At the DFT (LDA) level, B2CoHoNi2 (Cmmm, no. 65) shows a volume of 10.3 Å³ per atom.
At the DFT-PBEsol level, Mg2P2Pd5 (P4/mmm, no. 123) shows a volume of 15.1 Å³ per atom.
According to DFT (r2SCAN), CoNi3 (Pmma, no. 51) has a volume of 10.6 Å³ per atom.
At the DFT (r2SCAN) level, As2Ge2Sr (P42mc, no. 105) shows a volume of 25.4 Å³ per atom.
According to DFT (r2SCAN), Hg2OZr6 (Fm-3m, no. 225) has a volume of 19.8 Å³ per atom.
According to DFT (r2SCAN), DyP2Sc (R-3m, no. 166) has a volume of 20.7 Å³ per atom.
According to DFT (r2SCAN), Cu2Mg3S4 (R-3m) has a volume of 16.4 Å³ per atom.
According to DFT (r2SCAN), Be2F8Hf (I41/acd, no. 142) has a volume of 12.2 Å³ per atom.
According to DFT (r2SCAN), Al2ScZr5 (P4/mmm, no. 123) has a volume of 21.0 Å³ per atom.
At the DFT (r2SCAN) level, Mn2O5Zn3 (Cmc21, no. 36) shows a volume of 12.3 Å³ per atom.
According to DFT (r2SCAN), Hg2MgS4Zn (Pmn21, no. 31) has a volume of 23.4 Å³ per atom.
According to DFT (r2SCAN), CdF2SiSr2 (P63/mmc, no. 194) has a volume of 21.9 Å³ per atom.
At the DFT (r2SCAN) level, Co3HSi6 (P-3m1, no. 164) shows a volume of 11.9 Å³ per atom.
At the DFT (r2SCAN) level, defect pyrochlore KO3Ta shows a volume of 14.8 Å³ per atom. In the lab, KO3Ta (Pm-3m) shows a volume of 12.69 Å³/atom (298 K, diffraction).
At the DFT (r2SCAN) level, Hf2O6Pb (Pbcn, no. 60) shows a volume of 12.7 Å³ per atom.
According to DFT (r2SCAN), ReWZr (Imma, no. 74) has a volume of 17.9 Å³ per atom.
At the DFT-PBEsol level, B2CoNiTa2 (Pmc21, no. 26) shows a volume of 10.7 Å³ per atom.
At the DFT (r2SCAN) level, LiZn2InO4 (R-3m) shows a volume of 11.4 Å³ per atom.
According to DFT (r2SCAN), Hf2Te (C2/m, no. 12) has a volume of 24.1 Å³ per atom.
According to DFT (r2SCAN), NTc4 (C2/m, no. 12) has a volume of 12.6 Å³ per atom.
At the DFT (r2SCAN) level, ZrNbGa2Al4 (P4mm) shows a volume of 16.5 Å³ per atom.
At the DFT (r2SCAN) level, Ge7O16Pb (Cmmm, no. 65) shows a volume of 9.8 Å³ per atom.
According to r2SCAN+rVV10, C2NV6 (P-31m, no. 162) has a volume of 10.6 Å³ per atom.
At the DFT (r2SCAN) level, B1 SZn shows a volume of 16.2 Å³ per atom. When SZn (4-layer polytype, P63mc) is measured, the volume is 19.81 Å³/atom (diffraction).
According to r2SCANh, Rb2K2Ge9 (I4mm) has a volume of 32.0 Å³ per atom.
According to DFT (r2SCAN), magnetoplumbite-type Al6Ga6O19Sr has a volume of 9.8 Å³ per atom.
According to DFT (r2SCAN), O4Y2 (P21/c, no. 14) has a volume of 14.4 Å³ per atom.
According to DFT (r2SCAN), Ti3WB4 (Pmmm) has a volume of 10.4 Å³ per atom.
According to DFT (r2SCAN), NiTe6Ti2 (P-3m1, no. 164) has a volume of 27.0 Å³ per atom.
At the DFT (r2SCAN) level, B3Hf18Mo8 (C2/m, no. 12) shows a volume of 18.7 Å³ per atom.
According to DFT (r2SCAN), Mn2FeB2 (I-4m2) has a volume of 9.1 Å³ per atom.
At the DFT (r2SCAN) level, Be2CoNi2Zr (Cmmm, no. 65) shows a volume of 11.3 Å³ per atom.